First-principles data

Experimentally, CaBi2 (Cmcm) has a volume of 30.82 Å³/atom (diffraction). Calculations on CaBi2 [Cmcm] with r²SCAN yield a volume of 31.2 Å³/atom.
Calculations on cubic zinc scandium sulfide ZnSc2S4 [Fd-3m] with optB88-vdW yield a volume of 20.7 Å³/atom.
In the lab, NiS (P63/mmc) shows a = 9.616 Å (hexagonal). Calculations on hexagonal nickel monosulfide with HSEsol yield a lattice constant a of 3.444 Å and a lattice constant c of 5.429 Å.
Experimentally, SbF3 (Ama2) has a volume of 16.76 Å³/atom (diffraction). Calculations on orthorhombic antimony(III) fluoride [Ama2] with PET-OMATPES (a learned potential that was trained on r2SCAN), at its own relaxed structure and not DFT's yield a volume of 15.6 Å³/atom.